* Pt2PdNiSi4 [Pm]: MACE-MPA-0 (machine-learned potential) (remark: without LO-TO splitting) highest-frequency Γ mode without LO–TO splitting 392 1/cm
* Mg₄PbSiO₈ [P3m1]: MACE-MPA-0+D3(BJ) (machine-learned potential) (remark: without LO-TO splitting) highest-frequency Γ mode without LO–TO splitting 867 1/cm
* HfPoSe₄ [P2/m]: rVV10 (remark: without LO-TO splitting) highest-frequency Γ mode without LO–TO splitting 194 1/cm
* ZrRhAu [I4mm]: MACE-MPA-0 (machine-learned potential) (remark: without LO-TO splitting) highest-frequency Γ mode without LO–TO splitting 158 1/cm
* BaGe4O9 [P321], -1.6% biaxial strain in the (11-20) plane: DFT (r2SCAN) (remark: without LO-TO splitting) highest-frequency Γ mode without LO–TO splitting 921 1/cm
* In₅Ga₂P₆As [R3m]: SevenNet-l3i5 (machine-learned potential) (remark: without LO-TO splitting) highest-frequency Γ mode without LO–TO splitting 341 1/cm
* Ca3Cu2O5 [Immm]: SevenNet-l3i5 (machine-learned potential) (remark: without LO-TO splitting) highest-frequency Γ mode without LO–TO splitting 585 1/cm
* LuGe₃ [Cmcm]: DFT (PBEsol) (remark: without LO-TO splitting) highest-frequency Γ mode without LO–TO splitting 242 1/cm
* KLaHf₂O₆ [Amm2]: MACE-MPA-0 (machine-learned potential) (remark: without LO-TO splitting) highest-frequency Γ mode without LO–TO splitting 763 1/cm
* MnPtNi₂ [P4/mmm]: DFT (r2SCAN) (remark: without LO-TO splitting) highest-frequency Γ mode without LO–TO splitting 262 1/cm
* As₂SSe₂ [R3̄m]: rev-vdW-DF2 (remark: without LO-TO splitting) highest-frequency Γ mode without LO–TO splitting 257 1/cm
* Ga4Al2As3P3 [P3m1]: DFT (PBEsol) (remark: without LO-TO splitting) highest-frequency Γ mode without LO–TO splitting 446 1/cm
* Ca₂YS₃ [P3̄m1]: MACE-MPA-0 (machine-learned potential) (remark: without LO-TO splitting) highest-frequency Γ mode without LO–TO splitting 271 1/cm
* Sr₂CdSeO₆ [Fm3̄m]: BEEF-vdW (remark: without LO-TO splitting) highest-frequency Γ mode without LO–TO splitting 697 1/cm
* BaSc₂Se₄O₁₂ [P1̄]: MACE-MPA-0 (machine-learned potential) (remark: without LO-TO splitting) highest-frequency Γ mode without LO–TO splitting 824 1/cm
* K2ZrTaO6 [Fm-3m]: hybrid DFT (HSE06) (remark: without LO-TO splitting) highest-frequency Γ mode without LO–TO splitting 873 1/cm
* NbW₂CrN₂ [P4mm]: MACE-MPA-0 (machine-learned potential) (remark: without LO-TO splitting) highest-frequency Γ mode without LO–TO splitting 547 1/cm
* layered lithium chromium oxide, -0.8% uniaxial strain along [0001]: DFT (PBEsol) (remark: not the ground state; without LO-TO splitting) highest-frequency Γ mode without LO–TO splitting 568 1/cm; vs measured: unstrained LiCrO2 (R-3m): highest zone-centre phonon = 589 cm⁻¹ (powder, Raman scattering at ambient conditions)
* Mo2Co3Ag2 [R3m]: MACE-MPA-0 (machine-learned potential) (remark: without LO-TO splitting) highest-frequency Γ mode without LO–TO splitting 196 1/cm
* CuIn₂S₄ [I4̄]: MACE-MPA-0 (machine-learned potential) (remark: without LO-TO splitting) highest-frequency Γ mode without LO–TO splitting 284 1/cm
* InGaAs₂ [P3m1]: DFT (r2SCAN) (remark: without LO-TO splitting) highest-frequency Γ mode without LO–TO splitting 246 1/cm
* Fe₃CuO [Pm3̄m]: DFT (r2SCAN) (remark: without LO-TO splitting) highest-frequency Γ mode without LO–TO splitting 655 1/cm
* La2Y4Li5Au [I4/mmm]: SevenNet-l3i5 (machine-learned potential) (remark: without LO-TO splitting) highest-frequency Γ mode without LO–TO splitting 277 1/cm
* V₅Pb [Cmmm]: PET-MAD-S 1.6 (machine-learned potential) (remark: without LO-TO splitting) highest-frequency Γ mode without LO–TO splitting 302 1/cm